DFT results

Task: estimate the revTPSS result for B4C (Cm).
Answer: P-wave velocity 14.1 km/s, shear-wave speed 8.79 km/s and characteristic Debye temperature Θ 1487 K
When B4C (R-3m) is measured, the longitudinal speed of sound is 13.7 km/s (ceramic) and the transverse speed of sound is 8.87 km/s (ceramic, ultrasonic). When B4C (rhombohedral, R-3m) is measured, the Debye temperature is 1300 K.

Q: What does MS2 give for CoPS3 (C2/m)?
A: The E_f is -0.36 eV/atom.

Task: estimate the rVV10 result for CuNb3O8 (copper niobium oxide) (P21/c).
Answer: a 7.610 angstrom, b-axis length 5.118 angstrom, unit cell dimension c 15.444 angstrom and β 107.10 deg
When it is measured, a = 7.536 Å (powder X-ray diffraction, on the paper's own axes).

Q: What does vdW-DF-cx give for K2ReH9 (potassium rhenium hydride) (P-62m)?
A: The E_f is -0.27 eV/atom.

Q: What does rev-vdW-DF2 give for P2Se5 (P21/c)?
A: The E_f is 0.01 eV/atom.

Q: What does r2SCAN0, Reuss's bound, as under hydrostatic pressure give for CuAs2O4 (P42/mbc)?
A: The bulk modulus K is 33 GPa.

Q: What does DFT-r2SCAN give for zincblende CdS?
A: The elastic constant C33 is 72.7 GPa, the elastic constant C44 is 25.8 GPa and the elastic constant C66 is 25.8 GPa.

Task: estimate the HSE06+D3 result for C11b WSi2.
Answer: bulk modulus K 265 GPa
Experimentally, WSi2 (I4/mmm) has a bulk modulus of 222 GPa.

Task: estimate the r2SCAN+D4 result for K2SiO3 (P21/c).
Answer: a 6.246 angstrom, b-axis length 12.706 angstrom, unit cell dimension c 15.694 angstrom and β 107.39 deg

Q: What does revTPSS give for MgBr2 (magnesium bromide) (P-3m1) (remark: it relaxed far from the starting structure)?
A: The a is 3.852 angstrom and the unit cell dimension c is 7.923 angstrom.
In experiments on it, a = 3.81, c = 6.26 Å (powder X-ray diffraction).

Task: estimate the rVV10 result for YbB6 (ytterbium boride) (Pm-3m).
Answer: a 4.119 angstrom
Experiment gives it a = 4.14 Å (cubic).

Q: What does DFT-r2SCAN give for hexagonal GaS (on the r2SCAN+rVV10 structure)?
A: The ion-clamped dielectric constant is 5.86.
In the lab, it shows an electronic permittivity of 6.7 (hexagonal, in the basal plane).

Q: What does r2SCAN+D3 give for orthorhombic HoFeO3 (remark: 4f moments left out)?
A: The spin magnetic moment of Fe is 3.79 μ_B.
As measured, HoFeO3 (Pnma) has an ordered moment of 4.6 μB (for Fe, neutron diffraction).

Q: What does HSE06+D3 give for TlHgCl3 (Pnma) (remark: D3 may have made this false)?
A: The volume per atom is 27.8 Å³/atom.

Task: estimate the DFT-PBE result for NaI (sodium iodide) (Fm-3m).
Answer: volume per atom 34.9 Å³/atom
Measurements on it find a volume of 33.90 Å³/atom (diffraction).

Q: What does RPBE give for orthorhombic Ag2SO4 (Fddd)?
A: The volume per atom is 18.5 Å³/atom.
Experiment gives Ag2SO4 (Fddd) a volume of 13.40 Å³/atom (diffraction).

Q: What does vdW-DF-cx give for ottemannite Sn2S3?
A: The volume per atom is 22.9 Å³/atom.
In experiments on it, the volume is 23.28 Å³/atom (diffraction).

Q: What does r2SCAN+D3 give for CaGa2O4 (calcium gallium oxide) (Pna21) (remark: of the electrons alone, at long wavelengths)?
A: The optical refractive index is 1.82 and the double refraction is 0.0439.
Experiment gives CaGa2O4 (phase not stated) a refractive index of 1.751 (at 589 nm, least principal value).

Task: estimate the r2SCAN+rVV10 result for cyanospinel K2Hg(CN)4.
Answer: cohesive energy per atom 4.78 eV/atom

Q: What does r2SCAN+rVV10 give for Be3Mn4Si3O12S (P-43n)?
A: The modulus of elasticity in shear (isotropic) is 45.1 GPa, the E_iso is 121 GPa, the aggregate Poisson's ratio is 0.339, the elastic constant C11 is 171 GPa, the elastic constant C12 is 102 GPa and the elastic constant C13 is 102 GPa.

Task: estimate the DFT (LDA) result for haydeeite (Cu3Mg(OH)6Cl2) (remark: in its own antiferromagnetic order).
Answer: magnetic moment per atom 0.00 μ_B/atom

Task: estimate the B3LYP result for Na2SrGeS4 (R3c) (on the r2SCAN structure).
Answer: computed min. direct gap 4.12 eV
When Na2SrGeS4 (R3c) is measured, the band gap is 3.8 eV (powder, optical absorption edge).

Q: What does G0W0@HSE06 give for 2H-SnS2 (P-3m1) (on the r2SCAN+rVV10 structure)?
A: The computed min. direct gap is 3.18 eV.
As measured, SnS2 (P-3m1) has a smallest direct gap of 2.88 eV (CdI2 type, single crystal, forbidden direct transitions, optical absorption).

Task: estimate the CAM-B3LYP result for Ti3O5(OH)2 (C2/m) (on the r2SCAN+rVV10 structure).
Answer: computed bandgap 7.96 eV
Experiment gives Ti3O5(OH)2 (layered trititanate, C2/m) a band gap of 3.65 eV (nanostructure, UV-vis diffuse reflectance).